First-principles data

Crystal	Symmetry	Case	observed	Theory	Result
Ruddlesden-Popper Sr2TiO4	I4/mmm	+0.5% biaxial strain in the (110) plane	Sr2TiO4 (I4/mmm): optical gap = 3.46 eV (from a Tauc plot for an indirect gap, at an unstated temperature, by diffuse reflectance, on a powder)	LAK	calculated band gap 2.6 eV
MnBeZn2O4	No. 121	-	-	SevenNet-l3i5 (machine-learned potential)	shear modulus (Hill average) 48.34 GPa; Young's modulus (Hill average) 129.4 GPa; elastic constant C11 184.3 GPa; elastic constant C12 118.6 GPa; elastic constant C13 115.9 GPa; elastic constant C33 145.5 GPa
Cu5Au	No. 12	same cell size and shape as Cu5In	-	r2SCAN	lowest optical phonon at the zone centre (negative if imaginary) 82.19 cm⁻¹
CsIrS2	No. 166	-	-	mBJ	electron effective mass 0.49 electron masses
Ag2CdSiS4	No. 121	-	Ag2CdSiS4 (Pmn21): band gap = 2.56 eV (powder, diffuse reflectance)	HISS	calculated band gap 2.7 eV
BaLa2Pt	No. 160	-	-	MACE-MPA-0 (machine-learned potential)	formation energy -0.6 eV per atom
In3GaAsPSb2	No. 8	-	-	LDA	formation energy -0.1 eV per atom
InAl2P3	No. 119	-	-	PET-OMat-S (machine-learned potential)	mean lattice thermal conductivity at 300 K 29.89 W/(m K); lattice thermal conductivity across the c axis at 300 K 35.26 W/(m K); mean lattice thermal conductivity at 300 K with a single isotope of each element 29.95 W/(m K)